* wurtzite CdSe: MACE-MPA-0 (machine-learned potential) V/N 30.3 Å³/atom; vs observed: volume = 28.05 Å³/atom (diffraction)
* K<sub>2</sub>TaNbO<sub>6</sub> [Pmm2, no. 25], +2.4% shear strain between [001] and [100]: DFT-PBE (remark: doubtful: the cells may differ in a second way, such as a distortion that only some of them made, so their differences needn't come from the stated change) average nearest-neighbour interatomic distance 2.106 angstrom, minimum first-shell distance around Nb 1.860 angstrom, distance from niobium to the furthest atom in its first coordination sphere 2.250 angstrom
* Cu<sub>3</sub>Au<sub>3</sub>Sn<sub>2</sub> [P-6m2, no. 187], +0.8% biaxial strain in the (10-10) plane: DFT-PBEsol V/N 16.6 Å³/atom
* PbSnO<sub>2</sub> [P4mm, no. 99]: HSE06@PBE calculated electronic band gap 1.23 eV